DFT results

Pt5Au intermetallic (P4/mmm) by HSE12 => density of states within about 0.2 eV of the Fermi level 0.897 states/eV per atom
barium strontium platinum arsenide (BaSrPt2As2) (P-3m1) by hybrid DFT (HSE06) => calculated band gap 0.00 eV
La2Pt2Cd intermetallic (C2/m) by DFT (r2SCAN) => lattice constant a 7.652 Å, lattice constant b 8.476 Å, lattice constant c 4.729 Å, density 10.75 g/cm³, mean distance to the nearest neighbour 2.890 Å, mean distance from Cd to its 4 nearest neighbours 2.866 Å
Al4TeS3 (Cm) by PET-MAD-S 1.6+D3(BJ) (machine-learned potential) => volume 24.3 Å³ per atom
silver silicide (Ag2Si) (Immm) by DFT (LDA) => volume 15.6 Å³ per atom
Ca4In intermetallic (I4/m) by DFT (LDA) (remark: doubtful) => density of states within about 0.2 eV of the Fermi level 0.954 states/eV per atom
TiRu2RhAl2 intermetallic (P2/m) by rev-vdW-DF2 => density of states within about 0.4 eV of the Fermi level 0.456 states/eV per atom
lutetium aluminum oxide (LuAlO3) (Imma) by HSE06+BSE => refractive index at 589 nm with excitons 2.002 [measured: LuAlO3 (Pnma): refractive index = 1.94 (298 K, Ce-activated)]
Pd5Sn intermetallic (C2/m) by DFT (LDA) => density of states within about 0.2 eV of the Fermi level 0.616 states/eV per atom
antiperovskite Ca3SnO (Pm-3m) by rMS-RPBEl => volume 23.5 Å³ per atom [measured: volume = 22.59 Å³/atom (diffraction)]
AgAl2O3Cl (Cm) by DFT-PBEsol (remark: doubtful) => hole mass (harmonic mean over directions) 1.555 m_e
rubidium gold iodide (Rb2AuI) (Fm-3m) by ωB97X => calculated smallest direct gap 7.247 eV
SrCaAu2Ga2 (P-3m1) by LAK (remark: doubtful: it includes the strain energy of another functional's geometry) => energy of formation -0.70 eV per atom
L12 VRh3 by MS1 => calculated band gap 0.00 eV
YScInN3 (P3m1), -2% biaxial strain in the (0001) plane by hybrid DFT (HSE06) => calculated smallest direct gap 2.962 eV
InGa3P2Sb2 (Pm), ε_[100] = -4.5%, uniaxial by hybrid DFT (HSE06) => lowest optical phonon at the zone centre (negative if imaginary) 16.29 cm⁻¹
cesium bismuth sulfide (CsBiS2) (R3m) by DFT-PBEsol => energy of formation -0.80 eV per atom
LuAlBr4Cl2 (C2) by GAM (remark: doubtful: it includes the strain energy of another functional's geometry) => energy of formation -1.39 eV per atom
cesium osmium fluoride (CsOsF6) (R-3) by DFT (r2SCAN) => largest spin moment on one atom 1.675 μB
Cd2SSe (P-4m2), (110) biaxial strain, ε = +1.5% by DFT-PBEsol => calculated smallest direct gap 0.564 eV
CdZn3SeTeS2 (Pmm2) by hybrid DFT (HSE06) (remark: doubtful) => hole mass (harmonic mean over directions) 0.339 m_e
cesium magnesium phosphide (CsMg4P3) (P4/mmm) by DFT-PBEsol => volume 24.6 Å³ per atom
strontium nickel copper silicide (SrNiCuSi) (P6_3mc) by WC (remark: doubtful: it includes the strain energy of another functional's geometry) => energy of formation -0.41 eV per atom
cesium yttrium telluride (CsYTe2) (R3m) by DFT-PBEsol => elastic constant C33 59.75 GPa, elastic constant C44 18.11 GPa, Poisson's ratio (Hill average) 0.265, longitudinal speed of sound in a polycrystal 3.134 km/s, transverse speed of sound in a polycrystal 1.773 km/s, elastic Debye temperature 175.0 K
Pt2AgZn intermetallic (P4/mmm) by DFT-PBEsol => resistivity at 300 K 3.4 μΩ cm
Rh5Cu intermetallic (P4/mmm) by vdW-DF2 => density of states within about 0.2 eV of the Fermi level 1.633 states/eV per atom
YPt5 intermetallic (F-43m) by optPBE-vdW => volume 18.0 Å³ per atom
HfRuCoGa intermetallic (F-43m) by PET-OMat-S (machine-learned potential) => longitudinal speed of sound in a polycrystal 5.087 km/s, transverse speed of sound in a polycrystal 2.721 km/s, elastic Debye temperature 370.4 K
MoNi2 intermetallic (P6/mmm) by DFT (r2SCAN) => lattice constant a 4.069 Å, lattice constant c 2.507 Å, density 9.853 g/cm³, mean distance to the nearest neighbour 2.402 Å
B11 TiAg (P4/nmm), ε_[110] = +2.4%, uniaxial by DFT (r2SCAN) => volume 17.2 Å³ per atom [measured: unstrained TiAg (P4/mmm): volume = 17.17 Å³/atom (diffraction)]
zirconium oxide (Zr2O) (P-3m1) by hybrid DFT (HSE06) => energy of formation -1.84 eV per atom
lithium niobium oxide (Li3NbO4) (I4/mmm), external pressure of 1.5 GPa by GW (G0W0 from PBEsol) => calculated band gap 2.83 eV